When magnesium germanium nitride (space group P3m1) is calculated with PBE, the V/N is 12 Å3/atom.
We ran EAM (force field) on L12 Pt₃Pd and found that its V/N is 15 Å3/atom.
We ran SevenNet-0 (machine-learned potential) on wurtzite zinc monosulfide and found that its V/N is 20 Å3/atom. As measured, ZnS (P63mc) has a volume of 19.81 Å³/atom (diffraction).
We ran r2SCAN on Pd₃Lu (space group Pm-3m) and found that its V/N is 17 Å3/atom. Measurements on it find a volume of 16.35 Å³/atom (diffraction).
When breithauptite (nickel monoantimonide) (at 15 GPa) is calculated with WC, the V/N is 15 Å3/atom. As measured, NiSb (P63/mmc) at ambient pressure has a volume of 17.22 Å³/atom (diffraction).
We ran PET-MAD-S 1.6 (machine-learned potential) on cubic diamond (carbon) (-1% biaxial strain in the (001) plane) and found that its V/N is 6 Å3/atom. Experiment gives unstrained C (Fd-3m) a volume of 5.67 Å³/atom (303 K, diffraction).
When AlB₃N₄ (space group P-43m) is calculated with TPSS, the V/N is 7 Å3/atom.
We ran r2SCAN on NiAs-type scandium monotelluride (-1.2% uniaxial strain along [0001]) and found that its V/N is 26 Å3/atom.
We ran r2SCAN on NaCl-type scandium monosulphide and found that its V/N is 18 Å3/atom. Measurements on ScS (Fm-3m) find a volume of 17.23 Å³/atom (diffraction).
We ran LDA on CsCl-type ruthenium monosilicide and found that its V/N is 12 Å3/atom.
When dibarium germanate (space group I4/mmm) is calculated with r2SCAN, the V/N is 15 Å3/atom.
When titanium(II) oxide (space group P-6m2) is calculated with r²SCAN+rVV10, the V/N is 10 Å3/atom. As measured, TiO (Fm-3m) has a volume of 9.11 Å³/atom (diffraction).
When TaAl (space group P4/mmm) is calculated with PBEsol, the V/N is 16 Å3/atom.
When alpha-Ti (space group P63/mmc) (-1.6% biaxial strain in the (0001) plane) is calculated with WC, the V/N is 17 Å3/atom. Measurements on unstrained Ti (P63/mmc) find a volume of 17.66 Å³/atom (diffraction).
We ran LDA on boron nitride (space group P-6m2) and found that its V/N is 9 Å3/atom. As measured, BN (F-43m) has a volume of 5.91 Å³/atom (diffraction).
When InGaAlN3 (space group P3m1) is calculated with PBE, the V/N is 13 Å3/atom.